According to r2SCAN+U+rVV10, copper molybdate (space group Pnma, #62) has a cell volume per atom of 13.0 Å^3/atom. In the lab, CuMoO4 (P-1) shows a volume of 12.68 Å³/atom (diffraction).